Measurements on CuScS2 (P3m1) find a volume of 18.40 Å³/atom (diffraction). hybrid DFT (HSE06) gives tetragonal CuScS₂ (I4̄2d) a volume of 21.3 Å³/atom.
hybrid DFT (HSE06) gives BaSrEuBi2 (P2/m) (1 + 1 superlattice) a net magnetic moment μ of 1.40 μ_B/atom.
DFT (PBEsol) predicts that tetragonal BaSrMg₂Co₂Ga₄ (P4/mmm) ((1+1) SL) has a volume of 20.7 Å³/atom.
DFT (r2SCAN) gives reidite (ZrSiO4) (I41/a) a median energy of optical excitations of 9.847 eV.
hybrid DFT (HSE06) predicts that tetragonal Ti₂Ta₂NbWCo₂ (P4̄m2) ((2+2) SL) has a volume of 15.0 Å³/atom.
PBEsol+DMFT predicts that Nb2C (P-3m1) has a largest persistent d-electron local moment in the paramagnet of 0.079 μB, an instantaneous d-shell moment (maximum over sites) of 1.682 μB and a quasiparticle mass renormalisation of 1.078.
In the lab, Zr0.5Ti0.5O2 (Pbcn) shows a refractive index of 2.2 (film, at 500 nm). HSE06+BSE predicts that orthorhombic ordered Zr₀.₅Ti₀.₅O₂ (Pmma) ((2+2) SL) has an electron–hole binding energy of the lowest direct excitonic state of 0.503 eV and a n_BSE(589 nm) of 2.465.
Measurements on KTaO3 (Pm-3m) find a refractive index of 2.24 (cubic perovskite, at 633 nm, 298 K). DFT (PBEsol) predicts that perovskite potassium tantalate has a reflectance at 589 nm of 19.50 %, a RI at 589 nm of 2.582 and a 589 nm extinction coefficient of 0.000.
DFT (r2SCAN) gives SnMgSeTe (P63mc) a heat of formation of -0.73 eV/atom.
Measurements on TaC (Fm-3m) find a formation enthalpy of -144.1 kJ/mol, or -0.7467 eV/atom (298 K). MACE-MPA-0 (machine-learned potential) gives WC-type tantalum carbide a heat of formation of -0.27 eV/atom.
DFT (r2SCAN) predicts that monoclinic LaCN₂Cl (P2₁/m) has a heat of formation of -1.52 eV/atom.
SCAN gives TiNbCoNiCu2 (P3m1) (1 + 1 superlattice) a calculated bandgap energy of 0.00 eV.
DFT (r2SCAN) gives rhombohedral TiPt₄ (R3̄m) a volume of 15.3 Å³/atom.
Experimentally, BaSnO3 (Pm-3m) has a volume of 13.87 Å³/atom (diffraction). DFT (PBEsol) predicts that cubic barium stannate has a volume of 14.0 Å³/atom.
DFT (PBEsol) gives tetragonal ordered Co₃Al₀.₅Ga₀.₅ (P4/mmm) ((1+1) SL) a mass per unit volume of 8.439 g/cm^3, a mean NN distance of 2.472 Å, a cell parameter a of 3.632 Å, a unit cell dimension c of 6.717 Å, an average nearest-neighbor distance around Ga (CN = 12) of 2.507 Å and an average nearest-neighbor distance around Al (CN = 12) of 2.503 Å.
DFT (PBEsol) predicts that Au2InSn (P-3m1) (2 + 2 superlattice) has a D(E) averaged from about 0.4 eV below to about 0.4 eV above E_F of 0.344 states/eV per atom.
r²SCAN+D3(BJ) predicts that trigonal HfZrSe₂Te₂ (P3m1) ((1+1) SL) has a heat of formation of -1.29 eV/atom.
Experiment gives GaAs (zinc blende, F-43m) an electron mass of 0.067 m_e (literature value). DFT (PBEsol) gives 2H-gallium arsenide a conduction-band effective mass of 0.03 mₑ.
DFT-LDA gives orthorhombic Ag₅Pd₅Sn₂ (Pmmm) ((1+1) SL) a D(E) averaged from about 0.4 eV below to about 0.4 eV above E_F of 0.315 states/eV per atom.
DFT-LDA gives tetragonal tantalum arsenide (TaAs) (I4₁md) a calculated bandgap energy of 0.00 eV.
rev-vdW-DF2 gives In2AlGaSe6 (R3m) (2 + 2 superlattice) a calculated bandgap energy of 0.37 eV.
BLYP predicts that scheelite-type strontium molybdate has a hole effective mass m_h* harmonically averaged over directions of 2.607 mₑ.
PET-OMat-S+D3(BJ) (machine-learned potential) predicts that tetragonal ordered Hg₀.₅Cd₀.₅Se (I4̄2d) has a volume of 29.1 Å³/atom.
mBJ gives cubic Zn₂C (Fm3̄m) a strong optical absorption onset E_onset at 10 μm⁻¹ of 2.058 eV, a reflectance at 589 nm of 32.70 %, a RI at 589 nm of 3.597, a 589 nm extinction coefficient of 0.495, a RI at 193 nm of 2.295 and a 193 nm extinction coefficient of 2.656.
DFT (r2SCAN) predicts that rhombohedral Y₅C (R3̄m) has a D(E) averaged from about 0.4 eV below to about 0.4 eV above E_F of 1.157 states/eV per atom.
MEAM (force field) predicts that orthorhombic Mn₂FeNi (Cmmm) has a bulk modulus K of 155 GPa.
PBEsol+D3(BJ) predicts that HgCdSTe (R3m) (remark: doubtful: it includes the strain energy of another functional's geometry) has a heat of formation of -0.26 eV/atom.
hybrid DFT (HSE06) predicts that rhombohedral Hf₄C₂TeSe (R3m) ((1+1) SL) has a calculated bandgap energy of 0.00 eV.
DFT-LDA predicts that Ba2FeRuO6 (Fm-3m) has a calculated bandgap energy of 0.00 eV.
DFT (PBEsol) gives monoclinic Sc₂Fe₂CoAl (C2/m) a volume of 14.2 Å³/atom.
SevenNet-l3i5 (machine-learned potential) predicts that monoclinic Ti₂PdIrSiGe (P2₁) ((2+2) SL) has a heat of formation of -0.84 eV/atom.
DFT (PBEsol) predicts that monoclinic U₂BiSbTe₂ (P2₁/m) ((2+2) SL) has a mass per unit volume of 10.77 g/cm^3, a mean NN distance of 3.086 Å, a cell parameter a of 8.609 Å, a cell parameter along the b axis of 4.293 Å, a unit cell dimension c of 8.864 Å and an angle β between the conventional lattice vectors a and c of 90.01 deg.